Crystal & Space group & Functional & Remark & Volume [Å³/atom] & measured \\
\hline
S$_{3}$Sb$_{2}$ & Pmn2$_{1}$, No. 31 & rVV10 & - & 29.9 & S3Sb2 (Pnma): volume 24.25 Å³/atom (diffraction) \\
AlNb2Mo3 & P2/m & PET-MAD-S 1.6 (machine-learned potential) & - & 16.2 & - \\
As$_{2}$CaMgSr & Cmc2$_{1}$, No. 36 & PBEsol & - & 25.9 & - \\
BrCsF$_{2}$ & R$\bar{3}$m, No. 166 & PET-MAD-S 1.6 (machine-learned potential) & doubtful: it relaxed to a cell whose proportions differ from the given one's by over 8% & 30.7 & - \\